PBE predicts that the indium aluminum arsenide In3AlAs4 (P-4m2, No. 115) has an average volume per atom of 28 A^3/atom. PET-OMAD-S (machine-learned potential) gives perovskite MgKF3 an average volume per atom of 13 A^3/atom. When MgKF3 (Pm-3m) is measured, the volume is 12.70 Å³/atom (diffraction). PET-OMat-S (machine-learned potential) gives GeSi3 (Fmm2) (-1% uniaxial strain along [100]) an average volume per atom of 22 A^3/atom. PET-OMAD-S (machine-learned potential) predicts that CdO (Fm-3m) has an average volume per atom of 13 A^3/atom. Experimentally, it has a volume of 12.94 Å³/atom (diffraction).